Calculated properties

PdCl2 (Im-3m); GGA-PBE; average volume per atom: 35.9 Å³ per atom [experiment: PdCl2 (Pnnm): volume 23.33 Å³/atom (diffraction)]
orthorhombic Zr2ZnGa2 (Fdd2, no. 43); r²SCAN; net magnetization: 0.00 μ_B/atom
LiCo(SO4)2 (C2/m); PBE+U; mass per unit volume: 2.97 g/cm^3
orthorhombic Rb2CrSnTe4 (I222, no. 23); r²SCAN; average volume per atom: 36.9 Å³ per atom